Cu13Ge3MoS16 (P-43n): calculated and measured properties

Volume. Calculations give 17.79 Å³/atom with r²SCAN. Experiment gives 18.03 Å³/atom (293 K, diffraction).